Calculated properties

At the DFT-LDA level, orthorhombic CuBSeS (space group I2_12_12_1) (m/n superlattice, m = 1, n = 1) shows a mh* (harmonic average over directions) of 0.583 m_0.

According to r2SCAN+SOC, orthorhombic Ta2Zn3Pt3 (space group Pmc2_1) (m/n superlattice, m = 2, n = 2) has a formation enthalpy of -0.32 eV/atom.

According to OFR2, BaCaO4 (space group Cmme) (2 + 2 superlattice) has an average volume per atom of 14.2 Å3/atom.

According to r²SCAN, orthorhombic SrCaMgGa7 (space group Pmm2) (m/n superlattice, m = 1, n = 1) has a formation enthalpy of -0.45 eV/atom.

According to MS1, rhombohedral Ta3W3Au2 (space group R32) (m/n superlattice, m = 1, n = 1) has a calculated Eg of 0.00 eV.

According to SCAN, orthorhombic Zn2TaN3 (space group Cmc2_1) has a calculated Eg of 2.60 eV. In experiments on Zn2TaN3 (alloy, P63mc), the band gap is 2.4 eV (film, UV-Vis absorption).

At the rev-vdW-DF2 level, a 2D slab of ordered Sn0.5Ge0.5Te (0°-stacked bilayer with Sn directly above non-interfacial Te) shows a calculated Eg of 0.00 eV.

According to SG4, triclinic Ca2LaScCu2Se6 (space group P-1) (m/n superlattice, m = 2, n = 2) (remark: doubtful: it includes the strain energy of another functional's geometry) has a formation enthalpy of -1.43 eV/atom.